compound, space group, system, method, remark, result, lab value
fcc Rh, -, -, LDA, -, volume 13.3 Å^3/atom, volume 13.75 Å³/atom (diffraction)
ScCu₃Se₃, R-3, at p = 15 GPa, r2SCAN, -, electron effective mass m* 0.79 m0, -
Hf₃ZrO₈, P-42m, uniaxial strain ∥ [001]: -2%, PBEsol, doubtful, hole eff. mass (directional harmonic avg.) 1.959 m0, -
GeSi₉, Cm, uniaxial strain ∥ [010]: +2%, PBEsol, -, lattice parameter along the a axis 12.76 Å; b lattice parameter 3.941 Å; c lattice constant 9.413 Å; density 2.632 g/cm3; average nearest-neighbor distance 2.358 Å; shortest Ge–neighbor distance in the first coordination shell 2.399 Å, -
FeNi₂Te₄, Fd-3m, -, PBEsol, -, volume 20.6 Å^3/atom, -
rutile-type ZrO₂, -, lattice fixed to that of SnO₂, PBE, without LO-TO splitting, top zone-centre optical mode 790 cm⁻¹, "unstrained ZrO2 (monoclinic, P21/c): highest zone-centre phonon 753 cm⁻¹ (powder, Raman spectroscopy)"
spinel Mg₂VO₄, -, AFM stacking of FM (001) layers, r2SCAN, -, lattice parameter along the a axis 8.319 Å; density 3.773 g/cm3; average nearest-neighbor distance 1.891 Å, "Mg2VO4 (spinel, Fd-3m): a = 8.386 Å, density 3.66 g/cm³ (X-ray density)"
TiMo3CN3, P3m1, -, LDA, -, volume 9.6 Å^3/atom, -
WMoS₄, -, "two-dimensional structure, in-plane ε_xx = ε_yy = -2%", PBE, -, valence band maximum below the vacuum level 5.72 eV, -
Zr₂Pd₃AlCl₂, I-4m2, -, PBE+D3(BJ), -, density of states within about 0.2 eV of the Fermi energy 0.517 states/eV per atom, -
Al₅InGa₂Sb₂As₆, Pm, uniaxial strain ∥ [010]: +2%, PBEsol, -, first-shell In bond distance (max.) 2.781 Å; ⟨ε_⊥⟩ -0.522 %, -
GaSe, -, two-dimensional structure, PBE, -, EA 4.00 eV, -
Zr₃Mo₃Si₂, R32, ε_biax = +1% in the (0001) plane, PET-OMAD-S (machine-learned potential), -, volume 16.7 Å^3/atom, -
B₆AsSb₅, P3m1, -, PET-OMat-S (machine-learned potential), -, "elastic modulus C44 77.94 GPa; Hill-averaged Poisson ratio 0.174; hardness (Vickers, empirical estimate) 12.74 GPa; longitudinal wave velocity of the polycrystalline aggregate 6.037 km/s; aggregate shear-wave velocity V_S 3.791 km/s; θ_D from the mean sound velocity 477.3 K", -
6H-SiC, P63mc, started as P63mc (form 2), r²SCAN+D3(BJ), doubtful: it includes the strain energy of another functional's geometry, formation enthalpy -0.38 eV atom⁻¹, "formation enthalpy -65.2 kJ/mol (6H, 298 K)"
rock-salt TiN, Fm-3m, -, vdW-DF, doubtful: it includes the strain energy of another functional's geometry, formation enthalpy -1.92 eV atom⁻¹, formation enthalpy -337.86 kJ/mol (298 K)